Calculated properties

formula; space group; experimental value; theory; result
NaCrP2S6; Fdd2; -; HSE06; computed minimum direct band gap 3.10 eV
Sr2C3; C2/m, No. 12; -; HSE06; computed minimum direct band gap 1.71 eV
Li4Mn(O2)3; R3c, No. 161; -; HSE06; "computed minimum direct band gap 3.42 eV; mass density 2.81 g/cm3; E_hull (compound itself excluded from the hull) 365 meV per atom"
MgTiO2; C2; -; r²SCAN+U; computed minimum direct band gap 1.25 eV
LiCl; P6_3/mmc, No. 194; LiCl (Fm-3m): band gap 9.4 eV; HSE06; computed minimum direct band gap 7.74 eV
AgZn2(PO4)2; I4cm; -; HSE06; computed minimum direct band gap 2.29 eV
RbSrSi2NH6F22; P1; -; HSE06; computed minimum direct band gap 7.05 eV
BaSn2O5; C2/c, No. 15; -; r²SCAN; computed minimum direct band gap 2.19 eV